Calculated properties

| Crystal | Space group | System | Functional | Volume [Å³/atom] | lab value |
|---|---|---|---|---|---|
| titanium | P6/mmm, hexagonal | - | GGA-PBE | 17.1 | Ti (P63/mmc): volume = 17.66 Å³/atom (diffraction) |
| hcp osmium | - | -1% uniaxial strain along [11-20] | PET-OMat-S (machine-learned potential) | 14.3 | unstrained Os (P63/mmc): volume = 13.99 Å³/atom (diffraction) |
| HfTi$_{4}$C$_{2}$N$_{3}$ | R3m, rhombohedral | -1% biaxial strain in the (0001) plane | PET-OMat-S (machine-learned potential) | 10.2 | - |
| Sn6GeSi9 | R3m | -1.5% uniaxial strain along [11-20] | GFN1-xTB (tight binding) | 25.9 | - |